When anhydrous lithium hydroxide (No. 129) (ε_biax = +1% in the (001) plane) is calculated with PET-OMat-S+D3(BJ) (machine-learned potential), the energy relative to the unstrained structure is 0.523 meV atom⁻¹ and the avg. in-plane stress (+ = tension) is 0.904 GPa. We ran PBE on MgHfTa₂O₈ (No. 5) (+0.5% uniaxial deformation along [001]) and found that its longest center-to-vertex distance in the Mg coordination polyhedron is 2.275 angstrom and its average Poisson strain is -0.175 %. We ran HSE06@PBE on BaLaGaO₄ (No. 107) (+3% uniaxial deformation along [001]) and found that its calculated E_g^dir is 4.527 eV. When MnFeNi₂ (No. 47) is calculated with rSCAN, the calculated E_gap is 0.00 eV. We ran CHGNet 0.3.0 (machine-learned potential) on SrFe2O3 (Cmmm) (remark: doubtful: it relaxed to a cell whose proportions differ from the given one's by over 8%; without LO-TO splitting) and found that its highest-frequency Γ mode without LO–TO splitting is 519 cm-1. When LuGaPAs (No. 25) is calculated with PBEsol (remark: doubtful: the gap is so narrow that the bands may be crossed or inverted), the calculated E_g^dir is 0.634 eV. Experiment gives TiB2 (P6/mmm) at ambient pressure a volume of 8.59 Å³/atom (diffraction). When AlB2-type titanium diboride (No. 191) (at 16 gigapascals) is calculated with PBEsol, the atomic volume is 7.9 Å³ per atom. When ordered GaSe₀.₅S₀.₅ (No. 160) is calculated with PBE+D3(BJ), the density is 4.544 g/cc, the mean nearest-neighbor separation is 2.407 angstrom, the cell parameter a is 3.682 angstrom, the cell length c is 46.78 angstrom and the average Ga-site bond length (4 nearest neighbors) is 2.418 angstrom. When unstrained LiH (Fm-3m) is measured, the volume is 8.16 Å³/atom (diffraction). We ran PBE on rocksalt lithium hydride (-3% uniaxial deformation along [110]) and found that its atomic volume is 7.8 Å³ per atom. In experiments on MnCo2Si (Fm-3m), the ordered moment is 3.6 μB (L21, for Mn). When Heusler MnCo₂Si is calculated with r2SCAN, the mean density of states in a window of roughly ±0.2 eV centred on E_F is 0.276 states/eV per atom, the average Fermi velocity is 5.730 10⁵ m/s, the spin polarization P close to the Fermi level is 98.91 % and the highest spin moment of any atom is 3.165 μ_B. When Li₆SiMoO₈ (No. 6) is calculated with PBE0@PBE, the calculated E_g^dir is 5.420 eV. When a two-dimensional structure of H₂CdO₂ is calculated with PET-OMat-S (machine-learned potential) (remark: without LO-TO splitting), the highest-frequency Γ mode without LO–TO splitting is 3788 cm-1. We ran PBEsol on ScTaNO (P-6m2) and found that its formation energy per atom is -1.97 eV atom⁻¹. We ran PBE on InAlPAs (No. 156) (fixed InGaPAs cell) and found that its calculated E_g^dir is 0.587 eV. When Cd₄CF₄ (No. 139) is calculated with HSE06@PBE, the calculated E_gap is 2.34 eV. We ran PBEsol on ZrTaCu₂ (No. 99) (at 6 gigapascals) and found that its atomic volume is 15.1 Å³ per atom. When Nb₂Ru₃ (No. 166) is calculated with PBE, the atomic volume is 15.5 Å³ per atom. When Ti₄Ir₇Co (No. 12) (fixed Sc₄Ir₇Co cell) is calculated with r2SCAN, the calculated E_gap is 0.00 eV. We ran PBEsol on Sc₄Co₇Ge₆ (No. 229) (+0.8% uniaxial deformation along [111]) and found that its mean density of states in a window of roughly ±0.4 eV centred on E_F is 0.591 states/eV per atom. In experiments on CaSO4 (Cmcm) at ambient pressure, the volume is 12.73 Å³/atom (diffraction). When anhydrous calcium sulfate (No. 216) (at 1 gigapascals) is calculated with SCAN, the atomic volume is 24.8 Å³ per atom. Measurements on unstrained HfO2 (P21/c) find a volume of 11.53 Å³/atom (diffraction). We ran PBE on t-hafnium(IV) oxide (-2% uniaxial deformation along [001]) and found that its atomic volume is 11.0 Å³ per atom. When palladium ditelluride (No. 164) (at 3 gigapascals) is calculated with PBE, the mean density of states in a window of roughly ±0.2 eV centred on E_F is 0.483 states/eV per atom and the average Fermi velocity is 6.770 10⁵ m/s. We ran PBEsol on a two-dimensional structure of platinum(IV) selenide and found that its E_vac − E_CBM is 4.35 eV. We ran PET-MAD-S 1.6+D3(BJ) (machine-learned potential) on Al₄TeSe₂S (No. 156) and found that its atomic volume is 25.4 Å³ per atom.